Crystal	Space group	System	Functional	Remark	Result	measured
Pd3 Se4 Tl2	Fmmm, no. 69	-	GGA-PBEsol	-	volume per atom 23.0 Å3/atom	-
PdGeS2Se	C2/m	-	HLE17	-	theoretical electronic band gap 1.36 eV	-
Cr2Fe3Sn3	Pmmm	-	GGA-PBEsol	-	density 8.793 g/cm³; nearest-neighbor distance averaged over all atoms 2.660 Å; lattice parameter along the a axis 3.780 Å; cell parameter along the b axis 3.917 Å; cell length c 8.005 Å; mean distance between the chromium site and the 12 closest atoms 2.760 Å	-
rutile MgF₂	-	-1% biaxial strain parallel to (001)	r2SCAN+D3(BJ)	-	strain energy 1.811 meV per atom; average in-plane stress (tensile positive) -2.179 GPa	-
Mg2BeCd3Te6	P3m1	-1% biaxial strain in the (0001) plane	HSE	-	ε⊥ (normal to the (0001) plane) 0.727 %	-
B1 GaN	-	-	PET-OMAD-S (machine-learned potential)	-	volume per atom 9.4 Å3/atom	GaN (P63mc): volume 11.52 Å³/atom (diffraction)
Zr2S2SeTe	P21/m	-	PET-OMat-S (machine-learned potential)	doubtful: it relaxed to a cell whose proportions differ from the given one's by over 8%; without LO-TO splitting	ω_max(Γ) 303 cm-1	-
C2 Mn4 Nb1 Pt1	Immm, no. 71	-	r²SCAN	-	net magnetic moment μ 0.68 μ_B/atom	-